Computed values

Experimentally, unstrained ZrB2 (P6/mmm) has a volume of 10.18 Å³/atom (diffraction). DFT (r2SCAN) gives AlB2-type zirconium boride (under biaxial strain of +0.5% in the (10-10) plane) an atomic volume of 10 Å^3/atom. SCAN gives rhombohedral PbSrNa2Br6 (R3, rhombohedral) (remark: doubtful: it includes the strain energy of another functional's geometry) a formation energy of -1.8 eV/atom. r2SCAN+D3(BJ) gives monoclinic NbTiSe4 (P2/m, monoclinic) a lowest ω_opt(Γ) (< 0 if imaginary) of 106.4 1/cm. PET-MAD-S 1.6 (machine-learned potential) gives tetragonal Pd2V3 (I4/mmm, tetragonal) an atomic volume of 14 Å^3/atom. PBEsol+D3(BJ) gives trigonal HgCd2SSe2 (P3m1, trigonal) a lowest ω_opt(Γ) (< 0 if imaginary) of 19.59 1/cm. PET-MAD-S 1.6+D3(BJ) (machine-learned potential) predicts that hexagonal AlCaSbO (P63mc, hexagonal) has an elastic constant C44 of 36.82 GPa, an isotropic Poisson ratio (VRH) of 0.252, a longitudinal wave velocity of the polycrystalline aggregate of 5.252 km/s, a polycrystalline shear wave velocity of 3.026 km/s and a Debye temperature from elastic wave velocities of 362.9 K. DFT (PBEsol) predicts that tetragonal Au2Cs3Cl (P4/mmm, tetragonal) has a low-frequency dielectric constant of 9. DFT (PBEsol) predicts that tetragonal PdHfMg (P4/nmm, tetragonal) has a lowest ω_opt(Γ) (< 0 if imaginary) of 89.54 1/cm. hybrid DFT (HSE06) predicts that tetragonal Pd2NiMg (P4/mmm, tetragonal) has a lowest ω_opt(Γ) (< 0 if imaginary) of 71.67 1/cm. vdW-DF-cx predicts that Sn2PtS4Se2 (C2/m) (+0.5% biaxial strain in the (100) plane) has a calculated band gap of 0.5 eV. DFT (PBEsol) gives monoclinic Cd2Pb2S3Te (Cm, monoclinic) ([010] axis strained uniaxially by -0.8%) (remark: doubtful: this method may have relaxed the cell to another structure than the given one) a lowest ω_opt(Γ) (< 0 if imaginary) of 42.44 1/cm. DFT (r2SCAN) predicts that orthorhombic AlNa2I3 (Immm, orthorhombic) (remark: without LO-TO splitting) has a highest phonon wavenumber at q = 0 (without LO–TO splitting) of 137 1/cm.